Formula	Symmetry	System	Method	Remark	Result	measured
sinoite (disilicon dinitride oxide)	-	(001) plane strained biaxially by +3%	mBEEF	-	cell volume per atom 12.4 Å³ per atom	unstrained Si2N2O (Cmc21): volume 11.76 Å³/atom (diffraction)
GeSi11	Pmm2	-	DFT-r2SCAN	-	cell volume per atom 20.3 Å³ per atom	-
Pt₅Ti	Cmmm	in the unit cell of TiRu₅	DFT-r2SCAN	-	mean distance to the closest neighbouring atom 2.666 Å; mean Pt-site bond distance (CN = 12) 2.710 Å	-
Co₄Sb₄TeSe₃	R3	-	MS2	doubtful: it includes the strain energy of another functional's geometry	formation energy -0.40 eV/atom	-
PbNi₂Sc	Fm3̄m	-	DFT-PBEsol	-	near-Fermi-level density of states (DOS, window half-width ≈ 0.2 eV) 0.624 states/eV per atom; average Fermi velocity 3.999 10⁵ m/s; Hill shear modulus 44.83 GPa; Hill-averaged Young's modulus 120.7 GPa; elastic constant C11 164.4 GPa; elastic constant C12 113.3 GPa	-
B2Al2PSb2As	C2	-	DFT-HSE06	-	formation energy 0.02 eV/atom	-
zinc-blende CdSe	F-43m	+3% uniaxial strain along [110]	DFT-r2SCAN	-	minimum optical phonon frequency ω_min at the Γ point (imaginary modes negative) 157.3 cm^-1	-
Fe2AlSi	P4/mmm	-1.2% biaxial strain in the (100) plane	DFT-HSE06	-	minimum optical phonon frequency ω_min at the Γ point (imaginary modes negative) 217.9 cm^-1	-